DFT results

Q: What does DFT (PBEsol) give for VMo2Mn6Si3 (C2/m)?
A: The V/N is 11.5 A^3/atom.

Task: estimate the HSE06 hybrid DFT result for VRh8 (I4/mmm).
Answer: V/N 13.4 A^3/atom

Task: estimate the PET-MAD-S 1.6 (machine-learned potential) result for Sb4SeTe5 (Imm2) (at 4.5 GPa).
Answer: V/N 28.6 A^3/atom

Q: What does r²SCAN+SOC give for Bi2Li2Th (No. 164)?
A: The V/N is 28.5 A^3/atom.

Q: What does vdW-DF2 give for RuNi4 (Immm)?
A: The V/N is 12.4 A^3/atom.

Q: What does PET-OMAD-S (machine-learned potential) give for AlAs10GaIn8 (No. 8) (+1% [010] uniaxial strain)?
A: The V/N is 27.2 A^3/atom.

Task: estimate the r2SCAN meta-GGA result for Ti2NbVO8 (Pmmm).
Answer: V/N 10.7 A^3/atom

Q: What does optPBE-vdW give for F2O6P2Te (No. 147) (biaxially strained by +2% in the (0001) plane)?
A: The V/N is 14.8 A^3/atom.

Q: What does HSE06 hybrid DFT give for CaN5Zr4 (No. 87)?
A: The V/N is 12.2 A^3/atom.

Q: What does HSE06 hybrid DFT give for SrPbTeO6 (P312)?
A: The V/N is 15.2 A^3/atom.

Q: What does r²SCAN+D4 give for C8H10N14O4 (No. 2) (biaxially strained by +2% in the (001) plane)?
A: The V/N is 10.0 A^3/atom.
Experimentally, unstrained C8H10N14O4 (P-1) has a volume of 9.96 Å³/atom (150 K, diffraction).

Q: What does HSE06 hybrid DFT give for ZrTa2Fe3 (P4/mmm) (spins alternating (100) planes)?
A: The V/N is 16.4 A^3/atom.

Q: What does HSE06 hybrid DFT give for AlAs3Ga2 (No. 36) (-1% [100] uniaxial strain)?
A: The V/N is 22.7 A^3/atom.

Task: estimate the PET-MAD-S 1.6 (machine-learned potential) result for BeS3TeZn3 (No. 160) (Cm-ordered, unlike-pair fraction 50%).
Answer: V/N 20.2 A^3/atom

Q: What does rev-vdW-DF2 give for As2BiTe3 (No. 164)?
A: The V/N is 29.2 A^3/atom.

Q: What does optPBE-vdW give for Zr3Te2Se (R32)?
A: The V/N is 23.3 A^3/atom.

Q: What does DFT (PBEsol) give for CaNiSn (No. 129)?
A: The V/N is 21.8 A^3/atom.

Q: What does SevenNet-0 (machine-learned potential) give for CaCoNiSi2 (I-4)?
A: The V/N is 15.2 A^3/atom.

Q: What does DFT (PBEsol) give for Fe2Pt7 (No. 162) (+0.5% [0001] uniaxial strain)?
A: The V/N is 14.5 A^3/atom.

Task: estimate the BLYP result for AsBaMn (No. 129) (at a pressure of 4.5 GPa) (remark: doubtful: it relaxed to a cell whose proportions differ from the given one's by over 8%).
Answer: V/N 24.6 A^3/atom

Task: estimate the SOGGA result for CrCs2H6Li (No. 164) (ISPIN = 1).
Answer: V/N 16.0 A^3/atom

Task: estimate the DFT (PBEsol) result for Cu2Ni2Zn (No. 166).
Answer: V/N 11.3 A^3/atom

Q: What does DFT (PBEsol) give for Ag2CdGeS3Te (Cm)?
A: The V/N is 24.1 A^3/atom.

Q: What does MACE-MPA-0 (machine-learned potential) give for ordered GaP0.2As0.8 (No. 44)?
A: The V/N is 23.0 A^3/atom.